Calculated properties

PBE gives a freestanding sheet of CdZnCl₄ (biaxial in-plane strain ε = +1.2%) (remark: doubtful) a hole mass (harmonic mean over directions) of 1.391 m_e. rVV10 predicts that Al4TeSeS2 (P3m1) has an electron effective mass of 0.63 electron masses. AM05 gives TiTaSi₄ (No. 22) (uniaxial [100] strain of +3%) a calculated band gap of 0.00 eV. revTPSS predicts that wurtz-stannite MgCu₂SiSe₄ (uniaxial [100] strain of -1.5%) has an electron effective mass of 0.15 electron masses. PBE predicts that TaTiAl₆ (No. 12) has a density of states within about 0.2 eV of the Fermi level of 0.305 states/eV per atom. LDA predicts that Ti2VS4Se2 (P3m1) (-2% biaxial strain in the (0001) plane) has a density of states within about 0.2 eV of the Fermi level of 0.522 states/eV per atom, a largest spin moment on one atom of 0.001 μB and a spin polarisation near the Fermi level of 0.70 %. PBE gives LaPdCdCu (No. 216) a volume of 21.3 Å³ per atom. PBE+U predicts that K₃V₃C₂O₁₂ (No. 157) has a lattice constant a of 8.737 Å and a lattice constant c of 3.799 Å. rVV10 predicts that WMo₃Te₈ (No. 25) (-2% (010) biaxial strain) has a longest distance from Mo to its first shell of neighbours of 2.754 Å and a strain normal to the (010) plane of 1.181 %. Experiment gives SnO2 (rutile, P42/mnm) a band gap of 3.5 eV. HSE06 gives tin dioxide (No. 154) a calculated smallest direct gap of 3.353 eV. BLYP gives Co₅Ag₆Au (No. 156) (remark: doubtful: it includes the strain energy of another functional's geometry) a formation energy of 0.29 eV per atom. r²SCAN predicts that CaZnO₂ (No. 65) has a calculated band gap of 2.12 eV. r²SCAN gives Cu₂CdSnO₄ (No. 12) (-1.5% (001) biaxial strain) a volume of 13.8 Å³ per atom. revPBE predicts that Ge₇Si (No. 38) has a lowest optical phonon at the zone centre (negative if imaginary) of 59.88 cm⁻¹. In experiments on SnSe (Pnma), the hole mass is 0.15 m_e (orthorhombic, distorted NaCl). LDA (VWN) predicts that alpha-tin selenide (remark: doubtful: the k-points may have missed a band edge, or a crossing of bands) has a hole mass (harmonic mean over directions) of 0.262 m_e. PET-OMat-S (machine-learned potential) gives Al₄N₃P (No. 156) an elastic constant C44 of 75.07 GPa. HSE06@PBE gives CdGeI4 (Pm) (-0.75% uniaxial strain along [010]) a calculated smallest direct gap of 2.947 eV. AM05 gives Sc₂InAlN₄ (No. 12) (uniaxial [100] strain of +1.6%) a calculated band gap of 1.60 eV. As measured, Al0.5Ga1.5O3 (alloy, monoclinic beta, C2/m) has a band gap of 5.15 eV (film, XPS energy loss onset). PBEsol predicts that Ga₃AlO₆ (No. 146) (uniaxial [112̄0] strain of +2.4%) has a calculated band gap of 3.13 eV. SevenNet-l3i5 (machine-learned potential) gives B6N5P (Cm) a volume of 6.7 Å³ per atom. r²SCAN predicts that TaNbW₂O₈ (No. 6) (uniaxial [001] strain of +3%) has a lattice constant a of 4.859 Å, a lattice constant b of 2.759 Å, a lattice constant c of 10.24 Å, a density of 9.313 g/cm³, a mean distance to the nearest neighbour of 1.989 Å and a shortest distance from Nb to its first shell of neighbours of 2.025 Å. Measurements on InTe (Fm-3m) find a volume of 29.22 Å³/atom (diffraction). PET-MAD-S 1.6 (machine-learned potential) gives B2 indium monotelluride a volume of 28.5 Å³ per atom. PBEsol predicts that AlB2-type LuB2 (P6/mmm) has a lowest optical phonon at the zone centre (negative if imaginary) of 362.5 cm⁻¹. PBEsol gives InGaSb2 (P3m1) a lattice constant a of 4.442 Å, a lattice constant c of 7.340 Å, a density of 5.667 g/cm³ and a mean distance to the nearest neighbour of 2.694 Å.